First-principles data

[PBEsol] TiVP2 in Imm2 (remark: doubtful: the smearing may have much effect on the result): average DOS within approximately ±0.2 eV of the Fermi level = 0.945 states/eV per atom, average band velocity magnitude at E_F = 1.775 10⁵ m/s, maximum site-projected spin moment = 0.000 μB
[PBEsol+D3(BJ)] Mg2Zn3O5 in R3m (remark: doubtful: it includes the strain energy of another functional's geometry): formation energy = -1.97 eV per atom
[RPBE] aluminum nitride (remark: without LO-TO splitting): maximum zone-center phonon frequency (no LO-TO splitting) = 710 cm-1 [experiment: AlN (F-43m): highest zone-centre phonon = 646 cm⁻¹ (film, infrared spectroscopic ellipsometry)]
[PBEsol] Y2ScAlO6 in P4/mmm, in the Bi2ScAlO6 lattice (remark: doubtful): reciprocal of the direction-averaged inverse hole effective mass = 0.710 m0
[PBEsol] HfSe2 in Pa-3: computed E_gap = 0.00 eV [experiment: HfSe2 (P-3m1): band gap = 1.13 eV (n-type)]
[r2SCAN] HfTa2NbO8 in Imm2: volume per atom = 12.0 Å3/atom
[r2SCAN] Au2AgSn2 in P3m1: volume per atom = 22.3 Å3/atom
[PBEsol] Co3Ni2Si10 in R-3m, -3% [1-100] uniaxial strain: average DOS within approximately ±0.4 eV of the Fermi level = 0.231 states/eV per atom, ΔE vs. the undeformed cell = 7.776 meV per atom, applied uniaxial stress (σ > 0 for tension) = -6.685 GPa
[PBEsol] Li3Hf2Ir3B in R3m: volume per atom = 13.5 Å3/atom
[PBE] Ba2SrSn3O9 in P4/mmm: volume per atom = 14.3 Å3/atom
[PBE] La5AgPb3 in P63/mcm, +2.4% biaxial strain in the (10-10) plane: volume per atom = 33.7 Å3/atom
[PBEsol] Cd3ZnSe2Te2 in P3m1 (remark: without LO-TO splitting): maximum zone-center phonon frequency (no LO-TO splitting) = 219 cm-1
[PBE+D3(BJ)] α-cristobalite germanium dioxide, (110) biaxial strain, ε = -0.8%: computed E_gap = 3.13 eV [experiment: unstrained GeO2 (rutile, P42/mnm): band gap = 4.68 eV (10 K, optical absorption)]
[PBE] MgGa2N2F2 in F-43m: formation energy = -1.13 eV per atom
[PBEsol] Bi2SbS3 in P-3m1, in the Bi2SbSe3 lattice: average DOS within approximately ±0.2 eV of the Fermi level = 0.584 states/eV per atom
[GFN1-xTB (tight binding)] HfTi6C7 in R-3m, (0001) biaxial strain, ε = -4.5%: ΔE vs. the undeformed cell = 69.54 meV per atom, mean in-plane stress (negative in compression) = -26.50 GPa
[PW91] MgO in Fm-3m: volume per atom = 9.8 Å3/atom [experiment: volume = 9.44 Å³/atom (diffraction)]
[PBE] TiWGe2Si2 in C2: volume per atom = 15.0 Å3/atom
[PBEsol] NaBiTe2 in P4/mmm: average DOS within approximately ±0.2 eV of the Fermi level = 0.230 states/eV per atom
[PBE] Al2SeS, nanosheet: reciprocal of the direction-averaged inverse hole effective mass = 2.454 m0, average in-plane Young's modulus of the sheet = 73.69 N/m
[EAM (force field)] Ti2Co3Al3 in P-4m2, (001) biaxial strain, ε = -0.75%: ΔE vs. the undeformed cell = 0.619 meV per atom, mean in-plane stress (negative in compression) = -0.912 GPa
[rev-vdW-DF2] GaB5N6 in P-62m (remark: doubtful): electron band mass = 1.01 m0
[PBEsol] hafnium titanate in P-4m2 (remark: doubtful): reciprocal of the direction-averaged inverse hole effective mass = 1.147 m0
[PBEsol] W3Mo2 in Fmmm, (001) biaxial strain, ε = -2%: average DOS within approximately ±0.2 eV of the Fermi level = 0.534 states/eV per atom, mean in-plane stress (negative in compression) = -11.63 GPa